PET-MAD-S 1.6 (machine-learned potential) gives ordered Ba₀.₅Sr₀.₅CaSn [Pmn2₁] a transverse speed of sound in a polycrystal of 2.090 km/s and an elastic Debye temperature of 208.3 K.

r²SCAN predicts that GaAlAsSb [P3m1] has a volume of 25.9 Å³/atom.

HSE06+D3(BJ) gives aluminum thiophosphate (AlPS₄) [I222] a computed smallest direct gap of 3.849 eV.

SevenNet-0 (machine-learned potential) gives the Y-Rh-Cu-Zn compound YRhCuZn [F4̄3m] a formation energy of -0.46 eV/atom.

vdW-DF3-opt2 gives ordered Rb₀.₅K₀.₅IO₃ [Pm] a mean electron effective mass of 0.43 m_e.

CAM-B3LYP predicts that ordered MgGe₀.₅Si₀.₅As₂ [I4̄] has an elastic constant C33 of 87.15 GPa, an elastic constant C44 of 51.14 GPa, a Poisson's ratio (Hill average) of 0.262, a longitudinal speed of sound in a polycrystal of 5.440 km/s, a transverse speed of sound in a polycrystal of 3.090 km/s and an elastic Debye temperature of 354.7 K.

HSE06 gives GeSe [R-3m] (on the lattice of GeTe) a computed band gap of 0.67 eV. In experiments on unstrained GeSe (Pnma), the band gap is 1.0 eV (single crystal, optical absorption).

PET-MAD-S 1.6 (machine-learned potential) predicts that ZnAl2SiN4 [I-42m] has a volume of 10.3 Å³/atom.

M08-HX predicts that CuCNSe [P63mc] has a computed smallest direct gap of 5.106 eV.

r2SCAN+D3(BJ) predicts that NbF₂Cl₂ [P2/c] (at 4.5 GPa) has a lattice constant a of 4.447 Å, a lattice constant b of 7.774 Å, a lattice constant c of 4.958 Å, a density of 3.911 g/cm³, a mean distance to the nearest neighbour of 2.090 Å and a mean distance from the Nb site to its 2 nearest neighbours of 1.979 Å.

HISS gives the Ti-Ga-Al compound TiGa₂Al₃ [P4̄m2] a density of states within about 0.2 eV of the Fermi level of 0.239 states/eV per atom.

vdW-DF predicts that ordered GaSi₀.₅Ge₀.₅Te [Cm] has a volume of 30.9 Å³/atom.

PET-OMat-S (machine-learned potential) predicts that Co₃Si (cobalt silicide) [Fm3̄m] has a lowest optical phonon at the zone centre (negative if imaginary) of 212.0 cm⁻¹.

PET-OMat-S (machine-learned potential) gives Pb₆Se₅ (lead selenide) [C2/m] a formation energy of -0.42 eV/atom.

HSE06 gives Cu₅ZnSe (copper zinc selenide) [P4/mmm] a formation energy of -0.06 eV/atom.

PBEsol gives the La-Sr-In compound La₂SrIn [P4/mmm] a volume of 34.8 Å³/atom.

PBEsol+D3 predicts that BaSr₂As₂ (barium strontium arsenide) [P3̄m1] (remark: without LO-TO splitting) has a highest zone-center phonon frequency of 162 cm-1.

PBEsol gives yttrium fluoroselenide (YSeF) [P6₃mc] a lowest optical phonon at the zone centre (negative if imaginary) of 44.02 cm⁻¹, a mean electronic relative permittivity of 5.273, a long-wavelength refractive index (mean over directions) of 2.296 and a birefringence (extraordinary less ordinary index) of 0.078.

r²SCAN predicts that HgHfF₆ (mercury hafnium fluoride) [Fm3̄m] has a formation energy of -3.15 eV/atom.

r²SCAN gives B20-type manganese monogermanide a net magnetic moment of 1.26 μB/atom. As measured, MnGe (P213) has a saturation moment per atom of 0.95 μB (B20, in a saturating field, 5 K, approximate; field-induced technical saturation above about 13 T, helimagnet, magnetization curves).

MACE-MPA-0 (machine-learned potential) gives the Au-In-Pd compound AuInPd₂ [P4mm] a formation energy of -0.29 eV/atom.

HISS gives the Mg-Ni compound MgNi [P4/mmm] (remark: without LO-TO splitting) a highest zone-center phonon frequency of 283 cm-1.

HSE06 predicts that ordered In₀.₇₅Al₀.₂₅Sb [Pmm2] has a computed band gap of 0.70 eV.

PBEsol predicts that LaNaOTe [P4/nmm] (on the lattice of LaNaOSe) has a computed band gap of 2.14 eV.

r²SCAN predicts that Li₅CuO₄ (lithium copper oxide) [C2/m] (-1.5% biaxial strain in the (100) plane, other dimensions held) has an energy relative to the unstrained cell of 2.871 meV/atom and a mean in-plane stress, positive in tension of -3.388 GPa.

PBEsol predicts that Mg₃STe₂ [Imm2] has a transverse speed of sound in a polycrystal of 1.985 km/s and an elastic Debye temperature of 215.8 K.

r²SCAN gives Ba2STe [P4/mmm] a lowest optical phonon at the zone centre (negative if imaginary) of 42.77 cm⁻¹.

LDA gives the Ru-Ni-Al compound RuNi₂Al₃ [P4/mmm] a density of states within about 0.2 eV of the Fermi level of 0.382 states/eV per atom.

PBEsol predicts that Co2HfGa [P4/mmm] has a density of states within about 0.2 eV of the Fermi level of 0.795 states/eV per atom and a mean Fermi velocity of 2.622 10⁵ m/s.

PBEsol gives SnC₅Si₂ [I4̄] a hole mass (harmonic mean over directions) of 0.446 m_e.

AM05 predicts that ordered In₀.₂₅Al₀.₇₅Sb [Cm] has a formation energy of -0.10 eV/atom.

GFN1-xTB (tight binding) gives Zr3S2Se4 [R3] (+2% uniaxial strain along [0001], other dimensions held) (remark: doubtful: it relaxed to a cell whose proportions differ from the given one's by over 8%) a computed smallest direct gap of 0.235 eV.